zinc gallium aluminum selenide ZnGaAlSe₄ in I4̄, at 1 GPa by r2SCAN -> V/N 24 Å^3/atom
molybdenum vanadium selenide MoVSe₄ in P6̄m2 by PBE+D3(BJ) -> density of electronic states g(E) within roughly 0.2 eV on either side of the Fermi level 0.248 states/eV per atom, spin polarisation of the electronic states near the Fermi level -31.53 %, maximum spin magnetic moment on a single atom 0.818 μ_B
manganese zinc oxide MnZnO₃ in R32 by LDA (remark: doubtful) -> directional harmonic mean hole mass ⟨1/m_h*⟩⁻¹ 4.787 m_0
Li₅MoNAs₂ in P4/mmm by LDA -> V/N 13 Å^3/atom
lithium chromium oxide LiCr₃O₈ in Pnnm, +2% uniaxial strain along [001] by r2SCAN (remark: not the ground state) -> net magnetization 0.2 μB/atom
GaAl₂AsSb₂ in P3m1 by MS2 -> computed energy gap 0.8 eV
sodium niobium oxide Na₃NbO₈ in I4̄2m by PBEsol -> formation energy per atom -1.4 eV atom⁻¹
HfTi2MoO8 in Cmmm by PBE -> net magnetization 0.2 μB/atom
barium yttrium tantalate in P4/mmm, on the lattice of Ba2YBiO6 by HSEsol -> computed minimum vertical band gap 4.285 eV; vs measured: unstrained Ba2YTaO6 (Fm-3m): band gap = 4.6 eV (powder, diffuse reflectance)
Fe3Pt2Ni5 in C2/m, +4.5% biaxial strain in the (001) plane by PBE -> unit cell dimension a 8.918 Å, unit-cell edge length b 2.752 Å, unit-cell parameter c 10.38 Å, mass per unit volume 11.20 g/cm³, mean distance to the closest neighbouring atom 2.507 Å, minimum distance from Fe to its nearest neighbors 2.404 Å
cubic potassium metaniobate, -2.25% biaxial strain in the (110) plane, other dimensions held by HSE06@PBE -> computed energy gap 3.4 eV
ScHF₂ in P4/mmm by r2SCAN (remark: doubtful) -> directional harmonic mean hole mass ⟨1/m_h*⟩⁻¹ 0.695 m_0
B2 PtAl in Pm-3m by PW91 -> density of electronic states g(E) within roughly 0.2 eV on either side of the Fermi level 0.332 states/eV per atom, average v_F 10.20 10⁵ m/s
titanium platinum selenide TiPtSe₄ in P2/m by PET-MAD-S 1.6 (machine-learned potential) (remark: doubtful: it includes the strain energy of another functional's geometry) -> formation energy per atom -0.8 eV atom⁻¹
BiNbS2Se2, sheet, +1.5% biaxial strain in its plane by HSE06@PBE (remark: doubtful) -> electron affinity χ 4.7 eV
HfAl₂ intermetallic in Fd3̄m by r2SCAN -> Voigt-Reuss-Hill Poisson ratio ν_VRH 0.178, polycrystalline longitudinal sound velocity 5.995 km/s, transverse sound velocity v_t of the polycrystalline aggregate 3.753 km/s, Θ_D (elastic) 477.2 K
TaMoAs₂Cl₂ in Cm, -1.2% uniaxial strain along [001] by PBE+D3(BJ) -> computed energy gap 0.0 eV
hafnium zirconium nitride HfZr₃N₄ in P6̄m2, -2.25% biaxial strain in the (0001) plane by PBEsol -> V/N 11 Å^3/atom
BaCdSbF in P4/nmm, on the lattice of BaCdAsF by HSE06@PBE -> computed energy gap 0.9 eV
L12 Ni₃Ge in Pm3̄m, on the lattice of Ni3Si by PBE -> average v_F 1.637 10⁵ m/s, maximum spin magnetic moment on a single atom 0.000 μ_B
beta-BiPd, +0.8% biaxial strain in the (100) plane by PBEsol -> V/N 21 Å^3/atom; vs measured: unstrained BiPd (Cmc21): volume = 20.90 Å³/atom (diffraction)
simple cubic Bi in Pm-3m by PBE+rVV10L -> V/N 35 Å^3/atom; vs measured: Bi (R-3m): volume = 35.07 Å³/atom (78 K, diffraction)
Ru₂GeSi in P2₁, -3% biaxial strain in the (001) plane by PBEsol -> V/N 13 Å^3/atom
barium titanium tin oxide Ba₂TiSnO₆ in Amm2, +2% uniaxial strain along [001] by SevenNet-l3i5+D3(BJ) (machine-learned potential) -> V/N 14 Å^3/atom